Simulation summary

1. ZrTi3N2S2 (#156): r2SCAN-L density of states within about 0.2 eV of the Fermi level 0.452 states/eV per atom
2. LaGaAl3 (#107): PBEsol+D3(BJ) density of states within about 0.2 eV of the Fermi level 0.451 states/eV per atom
3. NbRuIr2 (P4/mmm): HISS+SOC density of states within about 0.2 eV of the Fermi level 0.372 states/eV per atom, mean Fermi velocity 6.957 10⁵ m/s
4. A15 Ta3Au, +1% uniaxial strain along [001], other dimensions held: LAK density of states within about 0.2 eV of the Fermi level 1.233 states/eV per atom
5. CrMoNi8 (#83): BEEF-vdW density of states within about 0.2 eV of the Fermi level 1.244 states/eV per atom
6. LaRu2Ge2 (I4/mmm): optB88-vdW density of states within about 0.2 eV of the Fermi level 0.461 states/eV per atom
7. Hf3Pb (#63): optB86b-vdW density of states within about 0.2 eV of the Fermi level 0.786 states/eV per atom
8. NiP2 (#58), on the lattice of NiAs2: mBEEF density of states within about 0.2 eV of the Fermi level 0.329 states/eV per atom
9. ZrCr5Ga2 (#115): LDA density of states within about 0.2 eV of the Fermi level 0.921 states/eV per atom
10. Nb2Tl (#139): LDA density of states within about 0.2 eV of the Fermi level 0.816 states/eV per atom, mean Fermi velocity 3.509 10⁵ m/s
11. Fe2Ga2Ge (P-3m1): GGA-PBEsol (remark: not the ground state) density of states within about 0.2 eV of the Fermi level 1.044 states/eV per atom, spin polarisation near the Fermi level -64.67 %, shear modulus (Hill average) 63.73 GPa, Young's modulus (Hill average) 162.4 GPa, elastic constant C11 190.1 GPa, elastic constant C12 86.28 GPa
12. LaYGa2 (#38): WC density of states within about 0.2 eV of the Fermi level 0.793 states/eV per atom, mean Fermi velocity 2.373 10⁵ m/s
13. NiSi (#129), on the lattice of PdSi: HSE density of states within about 0.2 eV of the Fermi level 0.257 states/eV per atom, mean Fermi velocity 7.376 10⁵ m/s
14. Au3Ag (#25): vdW-DF-cx density of states within about 0.2 eV of the Fermi level 0.335 states/eV per atom, mean Fermi velocity 10.12 10⁵ m/s
15. layered LiMoO2 (R-3m), at 4 GPa: r²SCAN density of states within about 0.2 eV of the Fermi level 0.232 states/eV per atom, mean Fermi velocity 6.834 10⁵ m/s
16. Hf4AsN2S (#187): r²SCAN density of states within about 0.2 eV of the Fermi level 0.358 states/eV per atom
17. RuNi2Ga3 (#123): HISS density of states within about 0.2 eV of the Fermi level 0.232 states/eV per atom
18. Sc3Cu2Zn (#123): r²SCAN density of states within about 0.2 eV of the Fermi level 0.628 states/eV per atom
19. Mn3Sn (Fm-3m): HSE (remark: not the ground state) density of states within about 0.2 eV of the Fermi level 0.558 states/eV per atom, spin polarisation near the Fermi level -70.27 %, largest spin moment on one atom 4.320 μB [measured: Mn3Sn (P63/mmc): ordered moment = 2.54 μB (single crystal, for Mn, single-crystal neutron diffraction at 300 K)]
20. SrAuGe3 (#107), on the lattice of SrAuSn3: r²SCAN density of states within about 0.2 eV of the Fermi level 0.405 states/eV per atom, Drude plasma energy (mean over directions) 4.718 eV, Drude plasma energy (in the basal plane) 5.620 eV, resistivity times mean free path, ρλ (mean over directions) 18.52 10⁻¹⁶ Ω m², resistivity times mean free path, ρλ (in the basal plane) 13.53 10⁻¹⁶ Ω m², resistivity times mean free path, ρλ (along c) 70.69 10⁻¹⁶ Ω m²
21. Pt7Au (Fm-3m): HSE (remark: doubtful) density of states within about 0.2 eV of the Fermi level 0.958 states/eV per atom
22. PrMn2GeSi (#107): HSE density of states within about 0.2 eV of the Fermi level 0.267 states/eV per atom, spin polarisation near the Fermi level -29.45 %, largest spin moment on one atom 4.097 μB
23. Ta2Se (#129), +0.8% uniaxial strain along [100]: r²SCAN density of states within about 0.2 eV of the Fermi level 0.591 states/eV per atom
24. MoNiAl2 (#225): LDA density of states within about 0.2 eV of the Fermi level 0.856 states/eV per atom, mean Fermi velocity 4.013 10⁵ m/s